Calculated properties

We ran r2SCAN+rVV10 on a (0001) slab of CaAl2S4 (space group R-3m) and found that its ionisation energy I at the semilocal level is 5.66 eV and its semilocal EA is 3.47 eV. When MnFe3Co4 (space group Im-3m) is calculated with DFT (r2SCAN), the density is 8.27 g/cc, the formation energy ΔE_cp relative to the most competing phases is -2 meV/atom, the E_coh is 4.75 eV atom⁻¹ and the electronic density of states at the Fermi level N(E_F) is 0.17 per eV per atom. We ran r2SCAN+rVV10 on Li2Mo3Te4 (space group P-1) (non-spin-polarized) and found that its density is 6.72 g/cc and its E_coh is 4.03 eV atom⁻¹. We ran DFT (r2SCAN) on Ni2Pt4Si3 (space group I4/mmm) and found that its E_form is -0.64 eV atom⁻¹. When a (0001) slab of W2Au2C (space group R-3m) is calculated with DFT (r2SCAN), the WF is 4.91 eV. When Bi4GeTe7 (space group P-3m1) is calculated with r2SCAN+rVV10, the total magnetic moment per atom is 0.00 μB per atom. When BaLuGaSe4 (space group Pnma) is calculated with r2SCAN+rVV10, the volume is 31.4 Å³/atom. We ran DFT (r2SCAN) on Rh2Ir3 (space group I4/mmm) and found that its density is 18.55 g/cc, its formation energy ΔE_cp relative to the most competing phases is 11 meV/atom, its E_coh is 6.47 eV atom⁻¹ and its electronic density of states at the Fermi level N(E_F) is 1.09 per eV per atom. When Sr7CuPd8F48 (space group P-1) is calculated with hybrid DFT (HSE06) (remark: the magnetic order is undecided), the total magnetic moment per atom is 0.02 μB per atom. When a (5 1 1) slab of Zn12As7Te2 (space group Cm) is calculated with DFT (r2SCAN), the surface energy σ is 0.47 J m⁻². When a (01-13) slab of Be4ScTe6 (space group P-3m1) is calculated with DFT (r2SCAN), the surface energy σ is 0.26 J m⁻². We ran hybrid DFT (HSE06) on PdHf24Ti7O64 (space group Cm) and found that its computed E_g is 3.50 eV. When HfTi3O8 (space group P2_1) is calculated with hybrid DFT (HSE06), the computed smallest direct band-gap energy E_g,dir is 4.06 eV. When InGa3Te4 (space group I422) is calculated with r2SCAN+rVV10, the volume is 28.8 Å³/atom. When TlAgV2O7 (space group C2) is calculated with hybrid DFT (HSE06), the computed E_g is 2.59 eV. When NbTcTe (space group F-43m) is calculated with DFT (r2SCAN), the total magnetic moment per atom is 0.00 μB per atom. When Sc2MoO6 (space group P2/c) is calculated with DFT (r2SCAN), the volume is 10.8 Å³/atom. We ran DFT (r2SCAN) on Pd2PtGe3 (space group Pnma) and found that its volume is 16.2 Å³/atom. When protoenstatite (MgSiO3) is calculated with DFT (r2SCAN), the modulus of elasticity in shear is 69 GPa and the Young modulus is 174 GPa. When MgSiO3 (Pbcn) is measured, the shear modulus is 63 GPa (protoenstatite, 298 K, isotropic average). When MgSiO3 (phase not stated) is measured, the Young's modulus is 90 GPa (ceramic). We ran r2SCAN+D4 on V2O5 (space group P6_3/m) and found that its computed E_g is 2.40 eV. When V2O5 (orthorhombic layered (Pmmn)) is measured, the optical gap is 2.3 eV (single crystal, 300 K, transmission EELS). We ran rev-vdW-DF2 on PbS2 (space group I4/mcm) and found that its E_form is -0.38 eV atom⁻¹. When Ti19V4O48 (space group C2/m) is calculated with r2SCAN+U, the modulus of elasticity in shear is 100 GPa and the Young modulus is 257 GPa. When RuOF2 (space group Cmmm) is calculated with DFT (r2SCAN), the volume is 15.6 Å³/atom. When hydrogen at an interstitial site in BaNb2O6 (space group Pbam) is calculated with the study of a defect (r2SCAN, against HSE06's band edges), the ΔH_f of the defect at E_F = E_VBM + E_g/2 in its most favorable growth limit is -0.07 eV.